Computed values

## BiNbO4 [C2/c]
MS1 results
conduction-band effective mass: 1.15 m_0

## TiBaO<sub>3</sub> [No. 148], on the lattice of BaZrO3
r2SCAN+D3(BJ)-ATM results
remark: without LO-TO splitting
highest Γ-point phonon frequency: 664 cm⁻¹
observed: unstrained TiBaO3 (P4mm): highest zone-centre phonon 515 cm⁻¹ (single crystal, Raman)

## Ga<sub>4</sub>Te<sub>2</sub>SeS [No. 160]
LDA results
conduction-band effective mass: 0.10 m_0

## Be<sub>3</sub>Mg<sub>3</sub>Se<sub>4</sub>Te<sub>2</sub> [No. 156]
r²SCAN results
atomic volume: 23.7 Å3/atom